When Mn3Ga4 (R-3m) is calculated with PET-OMat-S (machine-learned potential), the elastic constant C44 is 30.35 GPa, the Poisson's ratio (Hill average) is 0.272, the longitudinal speed of sound in a polycrystal is 4.005 km/s, the transverse speed of sound in a polycrystal is 2.242 km/s and the elastic Debye temperature is 303.0 K.
We ran PET-OMat-S (machine-learned potential) on TaCu2 (P6/mmm) and found that its elastic constant C44 is 58.48 GPa, its Poisson's ratio (Hill average) is 0.277, its longitudinal speed of sound in a polycrystal is 4.829 km/s, its transverse speed of sound in a polycrystal is 2.680 km/s and its elastic Debye temperature is 370.3 K.
When Mg2CoSn (P63/mmc) is calculated with SevenNet-0 (machine-learned potential), the elastic constant C44 is 39.00 GPa, the Poisson's ratio (Hill average) is 0.342, the longitudinal speed of sound in a polycrystal is 5.053 km/s, the transverse speed of sound in a polycrystal is 2.476 km/s and the elastic Debye temperature is 314.9 K.
We ran SevenNet-0 (machine-learned potential) on La2MnAuN (P4/mmm) and found that its elastic constant C44 is 21.05 GPa and its Poisson's ratio (Hill average) is 0.346.
We ran PET-MAD-S 1.6 (machine-learned potential) on RaAgSF (P4/nmm) and found that its elastic constant C44 is 20.95 GPa, its Poisson's ratio (Hill average) is 0.337, its longitudinal speed of sound in a polycrystal is 3.255 km/s, its transverse speed of sound in a polycrystal is 1.613 km/s and its elastic Debye temperature is 189.3 K.
We ran SevenNet-l3i5 (machine-learned potential) on Co3Ni5Cu2 (P3m1) and found that its elastic constant C44 is 59.67 GPa and its Poisson's ratio (Hill average) is 0.350.
When HfZrSbAs (P-6m2) is calculated with PET-OMat-S (machine-learned potential), the elastic constant C44 is 96.94 GPa, the Poisson's ratio (Hill average) is 0.279, the longitudinal speed of sound in a polycrystal is 4.607 km/s, the transverse speed of sound in a polycrystal is 2.550 km/s and the elastic Debye temperature is 300.6 K.
We ran PET-OMAD-S (machine-learned potential) on MgBeSi2As4 (I-4) and found that its elastic constant C44 is 48.37 GPa, its Poisson's ratio (Hill average) is 0.273, its longitudinal speed of sound in a polycrystal is 5.533 km/s, its transverse speed of sound in a polycrystal is 3.091 km/s and its elastic Debye temperature is 371.0 K.
When SrZnGa (P63/mmc) is calculated with PET-OMat-S (machine-learned potential) (remark: doubtful: it relaxed to a cell whose proportions differ from the given one's by over 8%), the elastic constant C44 is 24.46 GPa, the Poisson's ratio (Hill average) is 0.266, the longitudinal speed of sound in a polycrystal is 3.541 km/s, the transverse speed of sound in a polycrystal is 2.001 km/s and the elastic Debye temperature is 226.2 K.
When Ti3MnPd4 (P4/mmm) is calculated with PET-OMat-S (machine-learned potential), the elastic constant C44 is 38.55 GPa, the Poisson's ratio (Hill average) is 0.393, the longitudinal speed of sound in a polycrystal is 4.870 km/s, the transverse speed of sound in a polycrystal is 2.047 km/s and the elastic Debye temperature is 279.1 K.
We ran LDA on MnPt3O8 (R-3m) (remark: not the ground state) and found that its elastic constant C44 is 12.76 GPa, its largest spin moment on one atom is 2.534 μB and its Poisson's ratio (Hill average) is 0.255.
We ran SevenNet-0 (machine-learned potential) on Sr2CdGe2OS6 (P-421m) and found that its elastic constant C44 is 11.45 GPa, its highest zone-centre vibration of the computed cell is 605.2 cm⁻¹, its Poisson's ratio (Hill average) is 0.329, its longitudinal speed of sound in a polycrystal is 3.989 km/s, its transverse speed of sound in a polycrystal is 2.012 km/s and its elastic Debye temperature is 229.8 K.
When tetragonal KN3 is calculated with PBEsol, the elastic constant C44 is 9.87 GPa, the Poisson's ratio (Hill average) is 0.259, the longitudinal speed of sound in a polycrystal is 4.404 km/s, the transverse speed of sound in a polycrystal is 2.512 km/s and the elastic Debye temperature is 328.6 K. Experiment gives it a C44 of 8.8 GPa (ultrasonic).
We ran PBEsol on Ga2GeS (I-42d) and found that its elastic constant C44 is 43.37 GPa, its Poisson's ratio (Hill average) is 0.277, its longitudinal speed of sound in a polycrystal is 4.889 km/s, its transverse speed of sound in a polycrystal is 2.716 km/s and its elastic Debye temperature is 320.4 K.
When LaYRuPd (F-43m) is calculated with PBEsol, the elastic constant C44 is 21.60 GPa, the Poisson's ratio (Hill average) is 0.394, the longitudinal speed of sound in a polycrystal is 3.934 km/s, the transverse speed of sound in a polycrystal is 1.644 km/s and the elastic Debye temperature is 200.2 K.
When Fe3Pd2 (P4/mmm) is calculated with PET-OMat-S (machine-learned potential), the elastic constant C44 is 85.64 GPa and the Poisson's ratio (Hill average) is 0.324.
When SbSeBr (P3m1) is calculated with r²SCAN+D3(BJ), the elastic constant C44 is 9.13 GPa and the Poisson's ratio (Hill average) is 0.269.
We ran SevenNet-0 (machine-learned potential) on CaHfNi2 (P4/mmm) and found that its elastic constant C44 is 18.66 GPa and its Poisson's ratio (Hill average) is 0.341.
We ran SevenNet-0 (machine-learned potential) on Zr4InC2S (P-6m2) and found that its elastic constant C44 is 48.25 GPa, its Poisson's ratio (Hill average) is 0.331, its longitudinal speed of sound in a polycrystal is 5.471 km/s, its transverse speed of sound in a polycrystal is 2.753 km/s and its elastic Debye temperature is 356.5 K.
We ran PBEsol on CoNi2Al2 (I4/mmm) and found that its elastic constant C44 is 142.8 GPa, its Poisson's ratio (Hill average) is 0.287, its longitudinal speed of sound in a polycrystal is 6.823 km/s, its transverse speed of sound in a polycrystal is 3.729 km/s and its elastic Debye temperature is 552.8 K.
We ran MACE-MPA-0 (machine-learned potential) on VNiGa (P63/mmc) and found that its elastic constant C44 is 46.82 GPa, its Poisson's ratio (Hill average) is 0.313, its longitudinal speed of sound in a polycrystal is 5.457 km/s, its transverse speed of sound in a polycrystal is 2.846 km/s and its elastic Debye temperature is 406.4 K.
When IrPd2Te6 (P-31m) is calculated with MACE-MPA-0 (machine-learned potential), the elastic constant C44 is 14.04 GPa, the Poisson's ratio (Hill average) is 0.320, the longitudinal speed of sound in a polycrystal is 2.875 km/s, the transverse speed of sound in a polycrystal is 1.481 km/s and the elastic Debye temperature is 167.1 K.
We ran MACE-MPA-0 (machine-learned potential) on RuNiSi (P3m1) and found that its elastic constant C44 is 52.89 GPa and its Poisson's ratio (Hill average) is 0.422.
We ran r2SCAN on SrCaAuAg (F-43m) and found that its elastic constant C44 is 15.66 GPa, its Poisson's ratio (Hill average) is 0.331, its longitudinal speed of sound in a polycrystal is 3.050 km/s, its transverse speed of sound in a polycrystal is 1.534 km/s and its elastic Debye temperature is 172.2 K.